Computed values

Experiment gives unstrained CuZn (Pm-3m) a volume of 12.77 Å³/atom (diffraction). Calculations on β-brass (CuZn) (biaxially strained by +0.75% in the (111) plane) with PBEsol yield an average volume per atom of 12.5 Å^3/atom.
Calculations on LaHfSbO₆ [P312] (biaxially strained by +1% in the (11-20) plane) with LAK yield a calculated lowest direct bandgap of 4.245 eV.
Calculations on In2ScB2N5 [R3m] with LAK yield a calculated lowest direct bandgap of 1.457 eV.
Calculations on niobium disulphide [P-6m2] (at 3 gigapascals) with TM yield a N(E) within ~0.2 eV of EF of 0.888 states/eV per atom and an average Fermi velocity of 2.527 10⁵ m/s.